- B2 AuCs: DFT (PBEsol) E_f -0.2 eV per atom
- rock-salt LaTe [Fm-3m]: vdW-DF3-opt2 effective isotropic shear modulus μ 23.0 GPa, orientation-averaged Young's modulus 61.2 GPa, isotropic Poisson's ratio 0.330, C11 157 GPa, C12 11.3 GPa, C13 11.3 GPa
- orthorhombic K₃SbS₄ [Cmc2₁, orthorhombic]: revPBE (remark: the highest of several in any direction) longitudinal-optical (LO) phonon frequency at the Brillouin zone center 369 cm⁻¹
- double hexagonal close-packed La: BLYP net magnetic moment μ 0.0 μB/atom
- Co2SiO4 [Pnma]: vdW-DF3-opt2 a-axis length 10.018 Å, cell parameter along the b axis 5.894 Å, unit-cell parameter c 4.844 Å [expt.: a = 10.328, b = 6.019, c = 4.782 Å (diffraction, on the paper's own axes)]
- KAl3(SO4)2(OH)6 [R-3m]: PBE0 V/N 10 A^3/atom [expt.: volume = 9.42 Å³/atom (diffraction)]
- orthorhombic SrH₂: HSE06 hybrid DFT V/N 15 A^3/atom [expt.: volume = 14.93 Å³/atom (293 K, diffraction)]
- ThOS [P4/nmm], on the r2SCAN structure: an optimally tuned hybrid with spin-orbit coupling calculated energy gap 2.3 eV [expt.: band gap = 2.22 eV (single crystal, single-crystal optical absorption)]
- Ba3Sr2Ti5O15 [C2/m], on the r2SCAN structure: r2SCAN with independent particles and HSE06's gap clamped-ion dielectric permittivity ε(∞) 5.18
- cubic intermetallic MnGa₄ [Im-3m, cubic]: HSEsol V/N 17 A^3/atom
- antiferroelectric KCN: revPBE a-axis length 4.383 Å, cell parameter along the b axis 6.464 Å, unit-cell parameter c 5.433 Å [expt.: a = 4.2 Å (neutron diffraction, on the paper's own axes)]
- NbS2Cl2 [C2/m]: r2SCAN meta-GGA E_f -1.2 eV per atom
- cubic BN [F-43m, cubic]: HSE06+D3 E_f -1.4 eV per atom [expt.: formation enthalpy = -266.9 kJ/mol (powder, 298.15 K, fluorine bomb calorimetry)]
- C54-TiSi₂: vdW-DF3-opt2 C33 402 GPa, C44 72.5 GPa, C66 116 GPa
- tetragonal barium gallium tin selenide Ba₄Ga₄SnSe₁₂ [P-42₁c, tetragonal]: r2SCAN0 calculated energy gap 3.5 eV [expt.: band gap = 2.16 eV (tetragonal)]
- orthorhombic InLaO₃ [Pnma, orthorhombic]: HSEsol E_f -2.7 eV per atom